DFT results

VTiO₄(010) (space group Cmmm) (6.6 Å slab) was studied in vdW-DF2, where its conduction band minimum below the vacuum level equals 5.5 eV.
Within LDA, an As-on-S substitution (site 3 of 3) in NbWS₃Te (space group P3m1) (doped with 8.33% arsenic) (remark: doubtful) is found to have a DOS within ~0.4 eV of EF of 0.589 states/eV per atom.
A sheet of 3R-MoSe2 (space group R3m) (1 layer) was studied in WC, where its computed lowest direct band-gap energy E_dir equals 1.573 eV. Measurements on bulk MoSe2 (P63/mmc) find a smallest direct gap of 1.47 eV (single crystal, optical absorption).
CrB-type CaSi (space group Cmcm) was studied in PET-MAD-S 1.6 (machine-learned potential), where its atomic volume equals 24 Å3/atom. When it is measured, the volume is 24.22 Å³/atom (diffraction).
Within HSE06, a Bi-on-Si substitution in 3C-SiC (on 1 of 16 sublattice sites) (remark: doubtful) is found to have a net μ_spin per cell of 0.000 μB and a maximum site-projected spin moment of 0.000 μB.
Within LDA, a sheet of Ga2TeS is found to have a formation energy per atom of -0.4 eV/atom.
A Ta-on-Zr substitution in TiZrN₂ (space group P-6m2) (doped with 11.1% tantalum) was studied in r2SCAN, where its a-axis length equals 3.057 angstrom, its lattice parameter c equals 5.308 angstrom, its doped-site bond distance d_avg, averaged over the 6 nearest neighbours equals 2.194 angstrom and its change in average atomic volume equals -0.729 %.
Within PBE, a neutral vacant Si site in HfSiO₄ (space group Cmmm) (supercell size: 24 atoms) is found to have a mean outward NN displacement Δr around the defect of 0.338 angstrom and a largest displacement of a host atom of 0.519 angstrom.
Within PBE, NiPtRu₂(010) (space group C2/m) (6.7 Å slab) is found to have a DOS within ~0.2 eV of EF of 1.787 states/eV per atom.
The (010) surface of GeSi2N4 (space group P21/m) (7.4 Å film) was studied in PBE+D3, where its ionization energy equals 5.7 eV.
Within PBE, a (001) film of Ta2NbGe6 (about 14 Å thick ({0001} on the underlying hexagonal axes)) is found to have an E_vac − EF of 4.4 eV.
AlFeF₅(100) (space group Immm) (7.2 Å slab) was studied in PBEsol, where its specific surface energy equals 0.6 J m⁻².
Within MACE-MPA-0 (machine-learned potential), Sc3Ga5BAl3N12 (space group P31m) is found to have a transverse sound velocity vt of the polycrystalline aggregate of 3.504 km s⁻¹ and a ΘD (elastic) of 519.3 K.
Within PBE, a neutral vacant Ta site in C15 V₂Ta (space group Fd-3m) (supercell size: 24 atoms) (remark: doubtful: the average over energy may be far from the value at the Fermi level itself, and can even change the other way) is found to have a DOS within ~0.4 eV of EF of 1.256 states/eV per atom.
Within rVV10, a slab cut parallel to the (001) plane of VSi₂ (thickness ~10 Å, Ta replacing the outermost V atoms) is found to have an E_vac − EF of 4.1 eV.
A slab cut parallel to the (11-20) plane of ZnMgSe₂ (thickness ≈ 8 Å, indexed as {110} in the underlying cubic cell, Te substituted for the outermost Se) was studied in PBEsol, where its ionization energy equals 5.8 eV.